crystal & symmetry & theory & incompressibility [GPa] & measured \\
\hline
monoclinic YLaLi$_{2}$Te$_{4}$ & P2/m, no. 10 & PET-MAD-S 1.6 (machine-learned potential) & 32 & - \\
AlN & P42/mnm & r2SCAN & 200 & AlN (wurtzite, P63mc): bulk modulus = 208 GPa (powder, high-pressure XRD) \\
tetragonal Cu$_{2}$RhMg$_{3}$ & P4/mmm, no. 123 & PBEsol & 89 & - \\
cubic strontium fluorotitanate & Fm$\bar{3}$m, no. 225 & PBEsol & 54 & - \\
orthorhombic IrRh$_{2}$Mg$_{3}$ & Cmmm, no. 65 & PBEsol & 137 & - \\
tetragonal Al$_{2}$In$_{2}$CaBaTe$_{8}$ & P422, no. 89 & PBEsol & 25 & - \\
Ag₂CaGe₂Y & P-3m1, No. 164 & HSEsol & 67 & - \\
trigonal Zn$_{3}$HgCd$_{2}$Se$_{6}$ & P3m1, no. 156 & PET-OMat-S (machine-learned potential) & 48 & - \\